Calculated properties

Q: What does PBEsol give for Ti2Zr [P6/mmm, hexagonal] (+1.5% biaxial strain in the (0001) plane)?
A: The volume is 19 Å³ per atom.

Task: estimate the PBE result for GaAs [P63/mmc].
Answer: volume 20 Å³ per atom
In experiments on GaAs (F-43m), the volume is 22.59 Å³/atom (diffraction).

Task: estimate the PBEsol result for corundum-type dititanium trioxide.
Answer: volume 10 Å³ per atom
Experimentally, it has a volume of 10.53 Å³/atom (diffraction).

Q: What does PBE give for hP12-WB2 [P63/mmc]?
A: The volume is 9 Å³ per atom.
Experimentally, it has a volume of 8.91 Å³/atom (diffraction).

Q: What does MACE-MPA-0 (machine-learned potential) give for CdZnGeO4 [Imma]?
A: The volume is 12 Å³ per atom.

Task: estimate the MACE-MPA-0 (machine-learned potential) result for Al2NiLi [Fm-3m, cubic].
Answer: volume 13 Å³ per atom

Q: What does MS2 give for L11 PdPt (-2% biaxial strain in the (0001) plane)?
A: The volume is 14 Å³ per atom.

Task: estimate the GFN1-xTB (tight binding) result for PbSi5N8 [R-3m, rhombohedral] (+1.5% biaxial strain in the (0001) plane).
Answer: volume 10 Å³ per atom

Q: What does PBEsol give for Zr4TiN5 [R-3m] (+1% biaxial strain in the (0001) plane)?
A: The volume is 11 Å³ per atom.

Task: estimate the PBEsol result for MoTi2Hf3N6 [Pm, monoclinic] (-1.6% biaxial strain in the (010) plane).
Answer: volume 10 Å³ per atom

Task: estimate the rigid-ion Morse (force field) result for LiNbO3-type magnesium metastannate (at 5 GPa).
Answer: volume 11 Å³ per atom

Task: estimate the rev-vdW-DF2 result for ordered W0.5Mo0.5O2 [P-3m1, trigonal].
Answer: volume 12 Å³ per atom

Q: What does GFN1-xTB (tight binding) give for In5P4As [Imm2] (+1.5% uniaxial strain along [010])?
A: The volume is 27 Å³ per atom.

Task: estimate the LDA result for ordered Sn0.75Si0.25 [P-4m2, tetragonal].
Answer: volume 30 Å³ per atom

Q: What does r2SCAN+rVV10 give for Co7PtGe7Si [Cm, monoclinic] (-3% biaxial strain in the (010) plane)?
A: The volume is 13 Å³ per atom.

Q: What does PET-MAD-S 1.6 (machine-learned potential) give for PbSrS3 [R3m, rhombohedral]?
A: The volume is 25 Å³ per atom.

Task: estimate the PBEsol result for NbKNCl [P-6m2, hexagonal].
Answer: volume 16 Å³ per atom

Task: estimate the LAK result for rocksalt strontium monosulfide (+1% uniaxial strain along [001]).
Answer: volume 28 Å³ per atom
As measured, unstrained SrS (Fm-3m) has a volume of 27.26 Å³/atom (diffraction).

Task: estimate the PBE result for BaSrScNbO6 [P4/nmm] (-2.4% uniaxial strain along [110]).
Answer: volume 14 Å³ per atom

Task: estimate the rigid-ion Morse (force field) result for SnGe2O6 [C222, orthorhombic] (at 4 GPa).
Answer: volume 18 Å³ per atom

Task: estimate the MEAM (force field) result for Pt [Fm-3m] (-1% biaxial strain in the (001) plane).
Answer: volume 15 Å³ per atom
As measured, unstrained Pt (Fm-3m) has a volume of 15.08 Å³/atom (diffraction).

Task: estimate the PBE+D3(BJ) result for Rb2Na2Se3S3 [Cm].
Answer: volume 27 Å³ per atom

Task: estimate the PET-OMAD-S+D3(BJ) (machine-learned potential) result for InSbS3 [R3m, rhombohedral].
Answer: volume 21 Å³ per atom

Q: What does SevenNet-0 (machine-learned potential) give for LiZnNbO4 [P4122] (-1% biaxial strain in the (100) plane)?
A: The volume is 11 Å³ per atom.
When unstrained LiZnNbO4 (P4122) is measured, the volume is 11.07 Å³/atom (293 K, diffraction).